crystal, space group, case, method, remark, result, expt.
Sr4La4Sb3As, Amm2, -, PBEsol, -, heat of formation -0.92 eV per atom, -
LuTe, P-6m2, -, HISS, -, average volume per atom 27.8 Å3/atom, LuTe (Fm-3m): volume = 26.48 Å³/atom (diffraction)
zinc-blende ZnO, -, +1.12% shear strain between [110] and [001], PBEsol, -, median optical excitation energy 4.826 eV; strain energy 0.312 meV/atom; shear stress τ 0.716 GPa, -
Bi8Te3, R-3m, -, GFN1-xTB (tight binding), -, average volume per atom 32.4 Å3/atom, -
rocksaline MgWN2, -, -1% biaxial strain in the (0001) plane, HSE06, -, calculated smallest direct gap 2.539 eV; direction-averaged hole mass m_h (harmonic mean) 0.367 m0; strain energy 5.058 meV/atom; mean in-plane stress (negative in compression) -8.307 GPa, -
In2Au4BiSb, Amm2, +1.6% uniaxial strain along [010], PBEsol, -, average volume per atom 21.8 Å3/atom, -
RuZr5N5, C2/m, -1.5% uniaxial strain along [100], r2SCAN, doubtful, strain energy 1.682 meV/atom, -
Sc2TiLaO6, R3, -, MACE-MPA-0 (machine-learned potential), -, average volume per atom 12.7 Å3/atom, -
Nb2TiTa2C5, R3m, -, PBEsol, -, average volume per atom 10.8 Å3/atom, -
U2CoC2, I4/mmm, -, PBEsol, doubtful, C33 339.4 GPa, -
ZnTe, R3m, -, optB88-vdW, -, m_e* 0.08 m0, ZnTe (F-43m): electron mass = 0.13 m_e
FeMoSe4, P2/c, -, PBEsol+DMFT, -, highest long-lived on-site d-electron moment in the paramagnetic (PM) phase 0.284 μ_B; max. d-shell μ_inst 1.779 μ_B; quasiparticle mass enhancement 1/Z 1.264, -
CsKInBi, R3m, at 2 GPa, HSE12s, -, calculated band gap E_g 0.71 eV, -
HfTiZr2O2, P1, -, LDA, doubtful: it includes the strain energy of another functional's geometry, relative energy taking the Pm atomic ordering with 46% unlike-species pairs as zero -1.034 meV/atom, -
TaCo3, P63/mmc, -, SevenNet-0 (machine-learned potential), -, Voigt–Reuss–Hill shear modulus 44.79 GPa; Young's modulus (Voigt–Reuss–Hill average) 125.7 GPa; C11 311.5 GPa; C12 215.7 GPa; C13 163.4 GPa; C33 259.2 GPa, -
Ti4AlSiC2, P-6m2, -, PET-OMat-S (machine-learned potential), -, B_0 148 GPa, -
Cu7Ge, Fm-3m, -, PBEsol+SOC, doubtful, density of states within about 0.2 eV of the Fermi energy 0.286 states/eV per atom, -
LiCd2GaTe4, I-42m, -, r2SCAN, -, heat of formation -0.66 eV per atom, -
NbSn3Se8, P3m1, -, rev-vdW-DF2, -, heat of formation -0.42 eV per atom, -
ZrPd2NiSi4, Pm, +0.75% biaxial strain in the (100) plane, r2SCAN, -, distance from Zr to its farthest first-shell neighbor 3.259 angstrom; strain perpendicular to the (100) plane -0.939 %, -
Cd3Sn2SSe4, R3m, -, MACE-MPA-0 (machine-learned potential), without LO-TO splitting, maximum zone-center phonon frequency (no LO-TO splitting) 227 1/cm, -
Al2SeS, -, "ultrathin sheet, on the lattice of Ga2SeS", HSE06@PBE, -, calculated smallest direct gap 3.448 eV, -
Sc2OIBr, C2/m, -, HLE16, -, calculated smallest direct gap 0.299 eV, -
C7H4BrNSe, P21, -, r²SCAN+D3(BJ), -, m_e* 2.08 m0, -
TaRu4, I4/m, -, PBEsol, -, density of states within about 0.2 eV of the Fermi energy 0.966 states/eV per atom, -
HgZn3S4, P3m1, +1% biaxial strain in the (0001) plane, CHGNet 0.3.0 (machine-learned potential), -, average volume per atom 22.1 Å3/atom, -
Ni3Rh3Al2, Pmmm, -, HSE06, doubtful, minimum optical phonon frequency ω_min at the Γ point (imaginary modes negative) -356.9 1/cm, -
LuTaSe4, P2/c, at 1 GPa, HSE12s, -, calculated smallest direct gap 1.202 eV, -
Si4CSn3, Cm, -, r2SCAN, -, average volume per atom 21.8 Å3/atom, -
Ta4MoRuC2N4, Cm, -, PBEsol, -, density of states within about 0.4 eV of the Fermi energy 0.432 states/eV per atom, -
CdSiAsP, I212121, -, revM06, -, calculated band gap E_g 3.06 eV, -
Mo2Ni, I4/mcm, +0.8% biaxial strain in the (001) plane, PBEsol, -, average volume per atom 13.8 Å3/atom, -